At the r2SCAN level, LuPd3 [Pm-3m] shows a compression modulus of 149 GPa. According to PBEsol, VCr5RhNi intermetallic [No. 25] has a formation energy from the elements of 0.01 eV atom⁻¹. According to HSE06, RuIrNi4Si6 [Pmm2] has a calculated E_g of 0.00 eV. According to GFN1-xTB (tight binding), Ag7Cu intermetallic [No. 225] has a V/N of 18.4 Å3/atom. At the WC level, MnAu5Ag2 intermetallic [No. 139] shows a D(E) averaged from about 0.2 eV below to about 0.2 eV above E_F of 0.322 states/eV per atom, a degree of spin polarisation around E_F of -11.08 % and a maximum local spin moment of 4.083 μ_B. According to rVV10, Li2Ge2Se3 [No. 12] has a calculated E_g of 0.63 eV. At the MS-PBEl level, rutile VO2 (+3.6% shear strain between [110] and [001]) shows a net magnetic moment μ of 0.33 Bohr magnetons per atom. According to r2SCAN, Ti3W2 intermetallic [No. 166] has a V/N of 16.4 Å3/atom. At the PBEsol level, ZnV2O4 [I41/amd] shows an a of 5.848 Å, a lattice parameter c of 8.394 Å, a mass density of 5.350 g/cm^3, a nearest-neighbor distance averaged over all atoms of 1.953 Å, a d_min(O–first shell) of 1.936 Å and a maximum distance from O to its first-shell neighbors of 2.019 Å. In the lab, ZnV2O4 (I41/amd) shows a = 5.953, c = 8.374 Å (1.8 K, neutron powder diffraction). In the lab, ZnV2O4 (spinel, Fd-3m) shows a density of 5.16 g/cm³ (X-ray density). According to r2SCAN+D3(BJ), tantalum niobium molybdenum sulfide (TaNb2MoS8) [No. 25] (at 0.5 GPa) has a V/N of 18.9 Å3/atom. At the rev-vdW-DF2 level, GeC [No. 44] (on the lattice of SiC) shows a nearest-neighbor distance averaged over all atoms of 1.727 Å and an average first-shell bond length around the Ge site of 1.794 Å. According to HSE06+D3, As2SO2 [No. 5] (+4.5% biaxial strain in the (001) plane) has an electron effective mass of 0.89 m_e.